First-principles data

formula  symmetry  experimental value  theory  formation energy [eV/atom]
Sb3Sc5  P63/mcm  Sb3Sc5 (Pnma): formation enthalpy -763.2 kJ/mol (powder, 298 K, high-temperature direct synthesis calorimetry)  DFT-r2SCAN  -0.96
CeOsSi  P4/nmm  -  DFT-r2SCAN  -0.70
BBaBe2F3O3  P63  -  DFT-r2SCAN  -3.37
BRh5Si2  Pbam  -  DFT-r2SCAN  -0.62
CrF5KORb2  Fmm2  -  r2SCAN+U  -2.84
TlAsTe2  R3m  -  r2SCAN+rVV10  -0.12
Pt5TaTi6  P2/m  -  DFT-r2SCAN  -0.81
AgBa2Pd3  R-3m  -  DFT-r2SCAN  -0.52
AuInPt6  P4/mmm  -  DFT-r2SCAN  -0.18
RbNaPuBr6  P-31c  -  r2SCAN+rVV10  -1.73
C4H3N5  P21/c  -  r2SCAN+rVV10  0.20
Sc2Pd3Al  P-3m1  -  DFT-r2SCAN  -0.93